compound & space group & case & method & remark & result & experimental value \\
\hline
BaSnF4 & P4/nmm & - & PBE+D3(BJ) & - & cell volume per atom 17.6 Å3/atom & - \\
V2CB & - & slab model of the (110) surface, about 8 Å thick ({100} on the underlying cubic axes), with Cr for the outermost V & PBEsol & - & DOS near E_F (about ±0.2 eV) 0.693 states/eV per atom; maximum local spin moment 0.032 μ_B & - \\
SnGeSi & P3m1 & substitutional Bi on the Sn site (next to 4 Si), 1 in 8 & LDA & - & DOS near E_F (about ±0.4 eV) 0.195 states/eV per atom & - \\
In2Al3AsSb4 & Cm & neutral Sb on the Al site (site 2 of 3), 30-atom cell, from the pure elements & SevenNet-l3i5 (machine-learned potential) & - & E_f 1.36 eV & - \\
As2SSe2 & Cm & - & PBE+D3(BJ) & - & ΔH_f -0.15 eV per atom & - \\
D023 hafnium trialuminide & - & substitutional Ta on the Hf site, 1 in 10 & LDA & - & substitution energy E_sub 0.74 eV & - \\
Co4GeSi3 & R3 & substitutional Ni on the Co site (next to 6 Co, 1 Ge and 6 Si), 1 in 16 & PBE & doubtful & substitution energy E_sub 0.06 eV & - \\
Y2MgSe4 spinel & - & - & PBE & - & mass density 4.327 g/cm3; mean nearest-neighbor separation 2.691 angstrom; lattice parameter a 11.67 angstrom; mean nearest-neighbour (NN) distance of magnesium for a coordination number of 4 2.621 angstrom & a = 11.571 Å (powder XRD) \\
stannous bromide & Pnma & neutral Sn vacancy, 24-atom cell, Br-rich & LDA & doubtful: it includes the strain energy of another functional's geometry & E_f -0.35 eV & - \\
BiSbSeTe2 & P2_1/m & - & MACE-MPA-0+D3(BJ) (machine-learned potential) & - & G_VRH 17.75 GPa; Young's modulus (Voigt–Reuss–Hill average) 45.31 GPa; Poisson's ratio ν_H in the Hill approximation 0.277 & - \\
Sc3InGa2Al2O12 & R3 & - & MACE-MPA-0+D3(BJ) (machine-learned potential) & - & ΔH_f -2.93 eV per atom & - \\
GeSi2N4 & P21/m & - & PBEsol & - & cell volume per atom 11.1 Å3/atom & - \\
TaNbW12 & Cmmm & - & AM05 & - & ΔH_f -0.04 eV per atom & - \\
zinc-blende GaP & F-43m & (110) surface, 11.7 Å film & PBE & - & ionisation energy 5.33 eV & ionisation energy 5.95 eV ((110) face) \\
In2TeSe & R3m & two-dimensional crystal, 2 layers & r2SCAN+D3(BJ) & - & m_e* 0.16 m0 & - \\
Ga2SeS & P-6m2 & neutral S on the Se site, 72-atom cell, from the pure elements & PBE+D3(BJ) & - & E_f -0.38 eV & - \\